According to RPBE+D3(BJ), a slab model of the (110) surface of InAs (about 9 Å thick, with Sb for the outermost As) has an electron affinity of 3.66 eV.

At the revPBE+D3 level, KMgAs(11-20) (No. 186) (4.5 Å film) shows an electron affinity of 1.17 eV.

At the HSE06@PBE level, ZnSe(110) (8.0 Å film) shows an ionization energy of 6.37 eV. In experiments on it, the ionisation energy is 6.82 eV ((110) face).

According to r2SCAN, a two-dimensional crystal of ordered WSe₀.₂₅S₁.₇₅ (No. 160) (1 layer) (remark: doubtful: it includes the strain energy of another functional's geometry) has a formation energy of -0.88 eV/atom.